{"compound": "orthorhombic Ta2S", "space_group": "Pbcm", "system": "pH: 7", "method": "a Pourbaix diagram (r²SCAN, with tabulated energies of ions and oxides)", "energy above the Pourbaix hull at pH = 7 and E = 0 V [eV atom⁻¹]": 2.00, "atomic fraction lost to dissolution or gas evolution at pH 7 and 0 V (excluding O and H) [%]": 33, "Pilling–Bedworth ratio for the O-containing solids formed at pH 7 and 0 V": 1.6}
{"compound": "tetragonal Mo3Si4", "space_group": "I4/mmm", "system": "pH: 7", "method": "a Pourbaix diagram (r²SCAN, with tabulated energies of ions and oxides)", "energy above the Pourbaix hull at pH = 7 and E = 0 V [eV atom⁻¹]": 2.18, "atomic fraction lost to dissolution or gas evolution at pH 7 and 0 V (excluding O and H) [%]": 57, "Pilling–Bedworth ratio for the O-containing solids formed at pH 7 and 0 V": 1.0}
{"compound": "triclinic PdNi7Si8", "space_group": "P-1", "system": "pH: 7", "method": "a Pourbaix diagram (r²SCAN, with tabulated energies of ions and oxides)", "energy above the Pourbaix hull at pH = 7 and E = 0 V [eV atom⁻¹]": 1.58, "atomic fraction lost to dissolution or gas evolution at pH 7 and 0 V (excluding O and H) [%]": 50, "Pilling–Bedworth ratio for the O-containing solids formed at pH 7 and 0 V": 0.0}
{"compound": "Nb2GaC MAX phase", "space_group": "P63/mmc", "system": "pH: 7", "method": "a Pourbaix diagram (r²SCAN, with tabulated energies of ions and oxides)", "energy above the Pourbaix hull at pH = 7 and E = 0 V [eV atom⁻¹]": 1.42, "atomic fraction lost to dissolution or gas evolution at pH 7 and 0 V (excluding O and H) [%]": 25, "Pilling–Bedworth ratio for the O-containing solids formed at pH 7 and 0 V": 2.0}
{"compound": "orthorhombic NbScP", "space_group": "Pnma", "system": "pH: 7", "method": "a Pourbaix diagram (r²SCAN, with tabulated energies of ions and oxides)", "energy above the Pourbaix hull at pH = 7 and E = 0 V [eV atom⁻¹]": 2.76, "atomic fraction lost to dissolution or gas evolution at pH 7 and 0 V (excluding O and H) [%]": 33, "Pilling–Bedworth ratio for the O-containing solids formed at pH 7 and 0 V": 1.4}
{"compound": "tetragonal Sc5SiS4", "space_group": "I4/m", "system": "pH: 7", "method": "a Pourbaix diagram (r²SCAN, with tabulated energies of ions and oxides)", "energy above the Pourbaix hull at pH = 7 and E = 0 V [eV atom⁻¹]": 1.66, "atomic fraction lost to dissolution or gas evolution at pH 7 and 0 V (excluding O and H) [%]": 40, "Pilling–Bedworth ratio for the O-containing solids formed at pH 7 and 0 V": 1.0}
{"compound": "ScNi4P2", "space_group": "P42/mnm", "system": "pH: 7", "method": "a Pourbaix diagram (r²SCAN, with tabulated energies of ions and oxides)", "energy above the Pourbaix hull at pH = 7 and E = 0 V [eV atom⁻¹]": 0.75, "atomic fraction lost to dissolution or gas evolution at pH 7 and 0 V (excluding O and H) [%]": 14, "Pilling–Bedworth ratio for the O-containing solids formed at pH 7 and 0 V": 1.5}